- monoclinic Mg₆MnGa₂ (Cm): r2SCAN bulk modulus B0 48 GPa
- orthorhombic Sr₂Zn₅Ga (Cmcm): r2SCAN interband imaginary permittivity ε″ at 3 eV 8.8, interband imaginary permittivity ε″ at 5 eV 3.8
- monoclinic K₂ErBiSe₄ (P2/m): r²SCAN+rVV10 Bader partial charge averaged over K sites 0.80 e, Bader partial charge averaged over Er sites 1.91 e, Bader partial charge averaged over Bi sites 1.21 e, Bader partial charge averaged over Se sites -1.18 e
- orthorhombic Sr₂Sn (Pnma): r2SCAN Bader partial charge averaged over Sr sites 1.28 e, Bader partial charge averaged over Sn sites -2.56 e
- orthorhombic Y₃ZnTe₂ (Immm): r²SCAN+rVV10 electronic DOS at the Fermi energy 0.49 per eV per atom
- orthorhombic rubidium ferrate(VI) (Pnma): r²SCAN+U DOS effective mass md* of the conduction band 11 mₑ, Nc at room temperature 9.2e+20 per cm³, energy of the next same-spin conduction band above the lowest conduction band 0.00 eV, hole effective mass mh* 18 mₑ, hole DOS effective mass 18 mₑ, effective valence band density of states (300 K) 2e+21 per cm³
- NaSr2UF8 (I4/mmm): r²SCAN+U Bader partial charge averaged over Na sites 0.92 e, Bader partial charge averaged over Sr sites 1.72 e, Bader partial charge averaged over U sites 2.38 e, Bader partial charge averaged over F sites -0.84 e
- monoclinic titanium niobate (Cm): r²SCAN shifted to the HSE06 gap n(0) 2.20, high-frequency dielectric constant ε∞ 4.86, real part of the complex refractive index at 589 nm 2.29, birefringence in the long-wavelength limit 0.079, 589 nm birefringence 0.090, Abbe number Vd 20; vs experiment: TiNb2O7 (alloy, C2/m): refractive index 2.37 (at 589 nm, spectroscopic ellipsometry)
- Li2BeSiSe4 (I-4): r2SCAN E above hull 0.0 meV per atom, cohesion energy 3.72 eV/atom, mass density 3.62 g/cm³
- MgCu2In2 (Pmmn): r2SCAN heat of formation -0.1 eV/atom
- tetragonal Cu₄Au₃Al₄ (I4/mmm): r2SCAN Bader volume averaged over Cu sites 14.4 Å^3, Bader volume averaged over Au sites 23.4 Å^3, Bader volume averaged over Al sites 6.9 Å^3
- monoclinic KAgBiCl₆ (C2): r²SCAN+rVV10 volume per atom 30 A^3/atom